First-principles data

According to r2SCANh, Y4Ta12O35S (space group No. 1) has an E_f of -3.2 eV atom⁻¹.
At the HSE06 level, gallium(III) antimonide (GaSb) shows a calculated bandgap of 0.8 eV. When it is measured, the band gap is 0.7 eV (zincblende, 300 K).
At the r2SCAN, with faces that a learned potential relaxed and DFT didn't level, SrPdC4 (space group No. 191) shows a 5 nm particle formation energy from slabs optimized with a machine learning potential rather than DFT of -0.041 eV atom⁻¹.
According to r2SCAN, the (311) surface of Bi2GeO5 (space group Cmc21) has a surface energy per unit area of 0.8 J m⁻².
According to r2SCAN, Co2Cr3O12 (space group Ia-3d) (no spin) has a V/N of 12 Å3/atom.
According to r2SCAN, SrGa2B2O7 (space group No. 63) has a V/N of 12 Å3/atom. In experiments on it, the volume is 11.67 Å³/atom (diffraction).
According to a learned potential, harmonic, on a structure that the potential relaxed and DFT didn't, GdSn2TaV8O28 (space group Pc) has a lowest zone-center optical phonon frequency (MLIP, imaginary shown as negative) of 19 cm-1, a MLIP highest zone-center phonon frequency without the non-analytical correction of 1071 cm-1, a lowest vibrational wavenumber among modes that double the unit cell (machine-learned force field, negative when imaginary) of -28 cm-1, a frequency of the most unstable phonon mode with a machine-learned interatomic potential (negative, or 0 if all modes are stable) of -28 cm-1 and a phonon ω_max (MLIP) of 1072 cm-1.
At the r2SCAN level, CrTiO5 (space group No. 62) shows a bulk modulus K of 41 GPa.